First-principles data

rSCAN gives NdAu2Ge2 in I4/mmm (on the lattice of NdAu2Si2) a magnetic moment per atom of 0.66 Bohr magnetons per atom.

SevenNet-0 (machine-learned potential) gives 21R-SiC (-0.75% uniaxial strain along [0001]) an elastic strain energy of 0.716 meV per atom and an applied uniaxial stress (σ > 0 for tension) of -2.926 GPa.

HSE06 predicts that 4H diamond (C) in P63/mmc has a calculated min. direct gap of 6.713 eV. In the lab, C (diamond, Fd-3m) shows a smallest direct gap of 7.12 eV (onset of direct absorption, natural diamond, optical absorption).

r2SCAN gives PtSn4 in Ccce (-3% uniaxial strain along [001]) an atomic volume of 23.7 Å^3/atom. Measurements on unstrained PtSn4 (Ccce) find a volume of 23.39 Å³/atom (diffraction).

PBE gives CdPbSeTe in P3m1 (remark: doubtful: it includes the strain energy of another functional's geometry) a formation energy from the elements of -0.40 eV per atom.

PBE predicts that ordered K0.5Li0.5TaO3 in R3 (-2.4% biaxial strain in the (0001) plane) has an a-axis lattice constant of 5.499 Å, a c-axis lattice parameter of 14.18 Å, a density of 6.760 g/cm^3, a mean nearest-neighbor separation of 2.015 Å, a shortest K–neighbor distance in the first coordination shell of 2.613 Å and a longest K–neighbour distance in the first coordination sphere of 2.973 Å.

PBE gives TiNbO4 in Cmmm a density of states within about 0.2 eV of the Fermi energy of 0.607 states/eV per atom.

PBEsol gives Bi2O2Se in I4/mmm an a-axis lattice constant of 3.874 Å, a c-axis lattice parameter of 12.15 Å, a density of 9.632 g/cm^3 and a mean nearest-neighbor separation of 2.504 Å. When it is measured, a = 3.886, c = 12.207 Å (high-resolution X-ray diffraction).

PBEsol predicts that ZrNi4As2 in P42/mnm (-2% biaxial strain in the (001) plane) has a lattice strain perpendicular to the (001) planes of 2.017 %.

HSE06 gives Na4CuPdF8 in P-1 (+1.2% biaxial strain in the (001) plane) a calculated VBM–CBM gap of 3.53 eV.

HSE06@PBE gives HfSnO4 in P-4m2 a calculated VBM–CBM gap of 3.15 eV.

PBE+D3(BJ) gives W2MoVS8 in Pmm2 (-3% biaxial strain in the (010) plane) an atomic volume of 16.2 Å^3/atom.

PBE+D3(BJ) gives Al4Se3S in P3m1 a m_h* (harmonic average over directions) of 0.463 m_e.

PBEsol gives Sc2InGaO6 in R3 (-2.25% biaxial strain in the (0001) plane, other dimensions held) (remark: doubtful) a m_h* (harmonic average over directions) of 2.005 m_e and an elastic strain energy of 19.13 meV per atom.

SevenNet-l3i5 (machine-learned potential) gives ordered Sn0.25Si0.75 in P-4m2 (on the lattice of GeSi3) a compression modulus of 102 GPa.

PBE gives Nb5O12 in C2 an a-axis lattice constant of 11.50 Å, a lattice parameter b of 7.962 Å, a c-axis lattice parameter of 6.619 Å, a density of 3.784 g/cm^3, a mean nearest-neighbor separation of 1.864 Å and an angle β between the conventional lattice vectors a and c of 108.1 deg.